In experiments on K3Cu3Th2S7 (Pbcn), the volume is 23.32 Å³/atom (273 K, diffraction). When K3Cu3Th2S7 (Cmcm) is calculated with B3LYP, the cell volume per atom is 25 Å^3/atom.
Experimentally, CdSnAs2 (I-42d) has a Young's modulus of 75.3 GPa. We ran r²SCAN0 on chalcopyrite cadmium tin diarsenide (I-42d, tetragonal) and found that its shear modulus of a randomly oriented polycrystal is 29.4 GPa, its isotropic modulus of elasticity E is 76.0 GPa, its isotropic transverse contraction ratio is 0.291, its C$_{11}$ is 86.9 GPa, its C$_{12}$ is 47.3 GPa and its C$_{13}$ is 48.5 GPa.
In the lab, CuNb3O8 (P21/c) shows a band gap of 1.3 eV (300 K). When monoclinic CuNb$_3$O$_8$ (copper niobium oxide) (P2$_1$/c, monoclinic) (on the r2SCAN structure) is calculated with DD-r²SCANH with spin-orbit coupling, the calculated bandgap energy is 1.6 eV.
Experiment gives KCu3S2 (C2/m) a band gap of 1.46 eV (powder, UV-vis absorption). We ran HSE06+D3 on KCu3S2 (C2/m) and found that its calculated smallest direct band-gap energy E$_g$,dir is 1.73 eV.
When hexagonal Laves phase NbFe$_2$ is calculated with vdW-DF3-opt2, the net magnetic moment μ is 0.1 Bohr magnetons per atom.
When cubic barium boride (Pm-3m, cubic) is calculated with BLYP, the C$_{33}$ is 357 GPa, the C$_{44}$ is 102 GPa and the C$_{66}$ is 102 GPa.
Experiment gives CdS (P63mc) a static permittivity of 8.7 (wurtzite, 298 K, clamped). We ran r²SCAN+rVV10 on wurtzite CdS (P63mc) and found that its ε(0) is 9.
Measurements on CuSO4 (Pnma) find an ordered moment of 0.83 μB (for Cu, 4.2 K). When orthorhombic copper sulphate (Pnma, orthorhombic) is calculated with PBE0, the spin moment at the Cu site is 0.80 μB.